With r²SCAN+U, we obtain for MgVBrCl3 (space group P2/m) an atomic volume of 24.4 Å³/atom.
Calculations on the barium uranium telluride BaU3Te5 (space group Cmcm) with DFT (PBE) yield an atomic volume of 34.1 Å³/atom.
With r²SCAN+U, we obtain for the strontium manganese tantalum oxide Sr2MnTaO6 (space group C2/m) an atomic volume of 12.5 Å³/atom.
With r2SCAN meta-GGA, we obtain for the lithium lead fluoride LiPbF3 (space group P6_3) an atomic volume of 12.7 Å³/atom.
With r2SCAN meta-GGA, we obtain for the Sc-Ir-Al compound ScIr2Al (space group Fm-3m) an atomic volume of 14.9 Å³/atom.
With r²SCAN+U, we obtain for the rubidium osmium molybdenum oxide Rb2Os2Mo6O27 (space group P-3) an atomic volume of 18.6 Å³/atom.
With r²SCAN+rVV10, we obtain for RbBrCl4 (space group I4/mcm) an atomic volume of 31.4 Å³/atom.
Calculations on the cesium indium bromide CsInBr2 (space group Imma) with r2SCAN meta-GGA yield an atomic volume of 38.2 Å³/atom.
With r²SCAN+rVV10, we obtain for CaAgBi (space group P63mc) an atomic volume of 26.1 Å³/atom.
Calculations on CsPb2I4Cl (space group I4/mcm) with r²SCAN+rVV10 yield an atomic volume of 38.0 Å³/atom.
Experiment gives MgAl2S4 (Pnma) a volume of 19.10 Å³/atom (diffraction). With HSEsol, we obtain for magnesium thioaluminate (space group I-4) an atomic volume of 21.8 Å³/atom.
With r2SCAN meta-GGA, we obtain for the cesium strontium rhenium oxide CsSr2ReO6 (space group P4/n) an atomic volume of 15.7 Å³/atom.
When BaFe2O4 (Cmc21) is measured, the volume is 15.40 Å³/atom (diffraction). With r²SCAN+U, we obtain for BaFe2O4 (space group P-62c) an atomic volume of 16.3 Å³/atom.
Calculations on the calcium nickel germanide Ca2NiGe6 (space group C2/m) with r2SCAN meta-GGA yield an atomic volume of 19.7 Å³/atom.
With r2SCAN meta-GGA, we obtain for Cs3YSb2 (space group Ibam) an atomic volume of 51.3 Å³/atom.
With HSE06 hybrid DFT, we obtain for the potassium zinc oxide K2ZnO2 (space group Ibam) an atomic volume of 16.9 Å³/atom.
In the lab, Fe2O3 (R-3c) shows a volume of 10.06 Å³/atom (diffraction). Calculations on ferric oxide (space group P3m1) with r²SCAN+U yield an atomic volume of 11.1 Å³/atom.
Calculations on SrMgSbH (space group P3m1) with HSE06 hybrid DFT yield an atomic volume of 23.4 Å³/atom.
Calculations on the Nd-Co-Ni-Ga compound Nd3CoNi2Ga3 (space group P-62m) with DFT (PBE) yield an atomic volume of 19.3 Å³/atom.
With r2SCAN meta-GGA, we obtain for Rb2Pb(SeO4)2 (space group R-3m) an atomic volume of 16.3 Å³/atom.
Calculations on NaFePO5 (space group P-1) with r²SCAN+U yield an atomic volume of 12.0 Å³/atom.
Calculations on CsNa4Br5 (space group I4mm) with r²SCAN+rVV10 yield an atomic volume of 31.0 Å³/atom.
Calculations on the strontium iron oxide Sr4FeO5 (space group Pmmm) with r²SCAN+U yield an atomic volume of 16.0 Å³/atom.
With HSE06+D3, we obtain for PbFCl-type CaIF an atomic volume of 22.9 Å³/atom.